DFT results

Compound & Space group & System & observed & Method & Remark & Result \\
\hline
cubic ZnO$_{2}$ & - & magnesium substitutional on zinc, 6.25% Mg doping & ZnO2 (Pa-3): band gap = 4.6 eV (nanostructure, optical absorption) & DD-RSH-CAM & - & calculated largest energy gap near the Fermi level 6.702 eV; calculated energy gap between occupied and unoccupied states 6.702 eV \\
InGa$_{4}$BAs$_{6}$ & P$\bar{4}$m2 & neutral arsenic monovacancy (next to 2 B and 2 Ga), 24-atom supercell & - & HSE06 & - & total magnetization of the cell 1 μ_B; largest atomic spin magnetic moment 0.214 μ_B; calculated energy gap between occupied and unoccupied states 0.065 eV \\
SnGe4SSe4 & R3m & (11-20) surface, 5.9 Å film & - & r2SCAN & - & ionization potential 5.35 eV \\
MnCu$_{2}$Al Heusler alloy (110) & - & 6.2-Å-thick slab & - & HSE06 & doubtful: it includes the strain energy of another functional's geometry & E$_{surf}$ 1.38 J m-2 \\